When a zinc atom occupying a gallium lattice site (Zn_Ga) in A15 Mo₃Ga (site fraction 1/8) is calculated with WC (remark: doubtful: it includes the strain energy of another functional's geometry), the substitution energy E_sub is 0.6 eV.
We ran PBE on the (10-10) surface of wurtzite SiGe [P63mc] (16.9 Å film, hydrogen-capped) and found that its ionisation energy is 4.3 eV.
When hexagonal zinc monoselenide is calculated with MACE-MPA-0 (machine-learned potential), the enthalpy of formation is -0.7 eV atom⁻¹. In experiments on ZnSe (F-43m), the formation enthalpy is -163.2 kJ/mol (298 K).
We ran HSE06@PBE on the (101̄0) AlIn₂Ga₃As₆ surface [P31m, no. 157] (6.1 Å slab) and found that its computed band gap is 1.4 eV.
We ran optB88-vdW on the (001) η-AuSn₄ surface [Ccce, no. 68] (6.5 Å slab) and found that its work function is 4.1 eV.
When Mn₃Sn [P6₃/mmc, no. 194] is calculated with CHGNet 0.3.0 (machine-learned potential), the atomic volume is 15 Å3/atom.
We ran PBE+D3(BJ) on demicheleite-(Cl) (bismuth thiochloride) and found that its cell parameter a is 7.780 Å, its b is 3.987 Å and its c is 9.748 Å. When it is measured, a = 7.75, b = 3.994, c = 9.976 Å (powder X-ray diffraction, on the paper's own axes).
We ran LDA on the (100) Ti₂SiGe surface [Pmn2₁, no. 31] (5.5 Å slab) and found that its DOS within ~0.2 eV of EF is 0.603 states/eV per atom.
We ran PBE on BaTi2As2O [P4/mmm] and found that its DOS within ~0.4 eV of EF is 0.599 states/eV per atom.
When a neutral O interstitial in TaSe2 [P63/mmc] (24-atom cell, Se-rich) is calculated with PBE (remark: doubtful: it includes the strain energy of another functional's geometry), the defect formation enthalpy ΔHf is -1.1 eV.
When the (101) tetragonal YBa₂Cu₃O₆ surface (3.7 Å slab) is calculated with r2SCAN, the surface energy σ is 1.0 J m⁻².
When ScGeBiTe4 [R3m] is calculated with r2SCAN+rVV10 (remark: doubtful), the electron effective mass is 0.34 m_e.
When HfMoN₂ [P6̄m2, no. 187] is calculated with PBEsol, the cell parameter a is 2.928 Å, the c is 5.766 Å, the theoretical density is 11.73 g/cm³, the average distance from each atom to its closest neighbor is 2.189 Å and the minimum nearest-neighbour distance is 2.155 Å.
We ran SevenNet-l3i5 (machine-learned potential) on ScGaP₂O₈ [P4̄, no. 81] and found that its GH is 14.09 GPa, its isotropic Young's modulus in the Voigt–Reuss–Hill (VRH) scheme is 33.76 GPa, its Γ-point frequency of the computational cell's topmost phonon branch is 1135 cm^-1, its Hill-averaged Poisson ratio is 0.198, its longitudinal wave speed cL in a polycrystal is 4.000 km/s and its aggregate shear-wave velocity VS is 2.454 km/s.
When a neutral arsenic vacancy defect (Vac_As) in ZnSnAsSb [R3m, no. 160] (relative to the pure elements, supercell of 28 atoms) is calculated with PBEsol, the defect formation enthalpy ΔHf is 1.3 eV.
We ran LDA on neutral aluminum on the gallium site (Al_Ga) in GaAl₅ [C2/m, no. 12] (periodic cell with 36 atoms) and found that its DOS within ~0.4 eV of EF is 0.407 states/eV per atom.